DFT results

r²SCAN, from the optical spectrum predicts that SrBa$_{2}$O$_{2}$ in P$\bar{3}$m1, trigonal has a free-carrier plasma energy of 2.61 eV.
r²SCAN, static, by perturbation theory predicts that Bi(OH)F2 in Cc has a zero-frequency second-order non-linear optical coefficient d of the powder of 1.98 pm/V and a largest static nonlinear optical coefficient d for parallel polarisations of 3.12 pm/V.
r²SCAN+rVV10 gives distrontium cuprate in Immm, orthorhombic a volume of 14.3 Å³ per atom. Measurements on Sr2CuO3 (Immm) find a volume of 14.54 Å³/atom (diffraction).
r²SCAN+rVV10 predicts that SnNaP in P6$_{3}$mc, hexagonal has a ρ of 3.70 g/cm³, an energy relative to competing phases of 35 meV atom⁻¹ and a cohesive energy of 3.07 eV atom⁻¹.
DD-r²SCANH with spin-orbit coupling gives TaRb$_{3}$Se$_{4}$ in Pnma, orthorhombic a DD-r²SCANH direct–fundamental gap difference E$_{g}$,dir − E$_{g}$ of 0.00 eV.
r²SCAN+rVV10 predicts that Al$_{2}$BeSe$_{4}$ in Fd$\bar{3}$m, cubic (remark: without LO-TO splitting) has a top zone-centre optical mode of 465 cm⁻¹.
HSE06 hybrid DFT predicts that SrCdSn$_{2}$O$_{6}$ in R3, No. 146 has a calculated E$_{g}$^dir of 3.43 eV, a ρ of 6.43 g/cm³ and an energy relative to competing phases of 27 meV atom⁻¹.
HSE06 hybrid DFT predicts that CsUO3Cl in P21/m has a calculated E$_{g}$^dir of 3.83 eV.
r2SCAN meta-GGA gives ThBiTe in P4/nmm, tetragonal a line resistivity at 8 nm linewidth and 300 K (square cross-section, r2SCAN) of 36.7 μΩ-cm.
r²SCAN, Reuss's bound at 300 K predicts that Zn3V2O8 in Cmce has a r2SCAN Reuss-averaged bulk modulus at 300 K of 123.3 GPa. Measurements on it find a bulk modulus of 120 GPa (orthorhombic ambient phase, 300 K, high-pressure synchrotron powder XRD).
r²SCAN+rVV10 predicts that Sn$_{2}$BiNaTe$_{4}$ in R$\bar{3}$m, rhombohedral has a volume of 32.3 Å³ per atom.
HSE06 hybrid DFT predicts that BaMgCdAs2 in P3m1 has a calculated band gap E$_{g}$ of 1.26 eV.